Simulation summary

We ran MACE-MPA-0+D3(BJ) (machine-learned potential) on monoclinic BaCaSn3O8 (space group Cm) and found that its G_H is 39.12 GPa, its VRH-averaged elastic modulus E is 104.2 GPa, its Voigt-Reuss-Hill Poisson ratio ν_VRH is 0.332, its longitudinal acoustic velocity (polycrystalline average) is 5.304 km/s, its transverse wave speed c_T in a polycrystalline solid is 2.657 km/s and its θ_D^el is 357.8 K. When Sr2MgNSb (space group P4/mmm) is calculated with PBEsol, the G_H is 44.18 GPa, the VRH-averaged elastic modulus E is 105.5 GPa, the highest zone-center phonon frequency of the computed cell is 441.8 cm^-1, the Voigt-Reuss-Hill Poisson ratio ν_VRH is 0.194, the longitudinal acoustic velocity (polycrystalline average) is 4.965 km/s and the transverse wave speed c_T in a polycrystalline solid is 3.060 km/s. When tetragonal WCo2Cu (space group I4/mmm) is calculated with MACE-MPA-0 (machine-learned potential), the G_H is 103.5 GPa, the VRH-averaged elastic modulus E is 272.3 GPa, the single-crystal elastic constant C11 is 316.4 GPa, the single-crystal elastic constant C12 is 188.1 GPa, the single-crystal elastic constant C13 is 218.8 GPa and the single-crystal elastic constant C33 is 344.5 GPa. We ran PBEsol on tetragonal Sr2Mn2OS2F2 (space group I4/mmm) and found that its G_H is 38.95 GPa, its VRH-averaged elastic modulus E is 98.94 GPa, its maximum atom-resolved spin moment is 3.764 μB, its Voigt-Reuss-Hill Poisson ratio ν_VRH is 0.270, its longitudinal acoustic velocity (polycrystalline average) is 5.179 km/s and its transverse wave speed c_T in a polycrystalline solid is 2.906 km/s. When triclinic Ag2GaBSeS3 (space group P1) is calculated with PET-OMAD-S (machine-learned potential), the G_H is 22.50 GPa, the VRH-averaged elastic modulus E is 60.96 GPa, the highest zone-center phonon frequency of the computed cell is 616.4 cm^-1, the enthalpy of mixing ΔH_mix from the I-4 end members Ag2GaBS4 and Ag2GaBSe4 is 1.282 meV per atom, the Voigt-Reuss-Hill Poisson ratio ν_VRH is 0.354 and the longitudinal acoustic velocity (polycrystalline average) is 4.394 km/s. When orthorhombic ordered Ga0.4Al0.6P0.6As0.4 (space group Imm2) is calculated with PET-OMAD-S (machine-learned potential), the G_H is 40.12 GPa, the VRH-averaged elastic modulus E is 102.1 GPa, the Voigt-Reuss-Hill Poisson ratio ν_VRH is 0.273, the empirical Vickers hardness estimate is 6.058 GPa, the longitudinal acoustic velocity (polycrystalline average) is 5.960 km/s and the transverse wave speed c_T in a polycrystalline solid is 3.331 km/s. When WZ GaAs is calculated with PBEsol, the G_H is 42.78 GPa, the VRH-averaged elastic modulus E is 106.5 GPa, the single-crystal elastic constant C11 is 132.6 GPa, the single-crystal elastic constant C12 is 45.13 GPa and the single-crystal elastic constant C13 is 29.00 GPa. In experiments on GaAs (F-43m), the shear modulus is 46.6 GPa and the Young's modulus is 117 GPa. When BTaO4 (space group F-43m) is calculated with PET-OMat-S (machine-learned potential), the G_H is 37.59 GPa, the VRH-averaged elastic modulus E is 103.0 GPa, the Voigt-Reuss-Hill Poisson ratio ν_VRH is 0.370, the longitudinal acoustic velocity (polycrystalline average) is 6.922 km/s, the transverse wave speed c_T in a polycrystalline solid is 3.147 km/s and the θ_D^el is 398.3 K. We ran PET-OMat-S (machine-learned potential) on rhombohedral ordered Cd0.6Zn0.4Se0.4Te0.6 (space group R3m) and found that its G_H is 16.46 GPa, its VRH-averaged elastic modulus E is 43.51 GPa, its single-crystal elastic constant C11 is 66.31 GPa, its single-crystal elastic constant C12 is 29.21 GPa, its single-crystal elastic constant C13 is 25.20 GPa and its single-crystal elastic constant C33 is 73.91 GPa. We ran PET-MAD-S 1.6 (machine-learned potential) on triclinic RbSnGaF6 (space group P1) (remark: doubtful) and found that its G_H is 14.08 GPa, its VRH-averaged elastic modulus E is 34.96 GPa, its Voigt-Reuss-Hill Poisson ratio ν_VRH is 0.241, its longitudinal acoustic velocity (polycrystalline average) is 3.048 km/s, its transverse wave speed c_T in a polycrystalline solid is 1.780 km/s and its θ_D^el is 232.7 K. We ran SevenNet-0 (machine-learned potential) on rhombohedral CdSn2As2 (space group R-3m) and found that its G_H is 13.53 GPa, its VRH-averaged elastic modulus E is 36.61 GPa, its single-crystal elastic constant C11 is 59.62 GPa, its single-crystal elastic constant C12 is 33.64 GPa, its single-crystal elastic constant C13 is 31.71 GPa and its single-crystal elastic constant C33 is 59.74 GPa. When orthorhombic IrPdSi2 (space group Pmc21) is calculated with PET-OMat-S (machine-learned potential), the G_H is 79.81 GPa, the VRH-averaged elastic modulus E is 208.2 GPa, the Voigt-Reuss-Hill Poisson ratio ν_VRH is 0.304, the longitudinal acoustic velocity (polycrystalline average) is 5.333 km/s, the transverse wave speed c_T in a polycrystalline solid is 2.828 km/s and the θ_D^el is 383.6 K.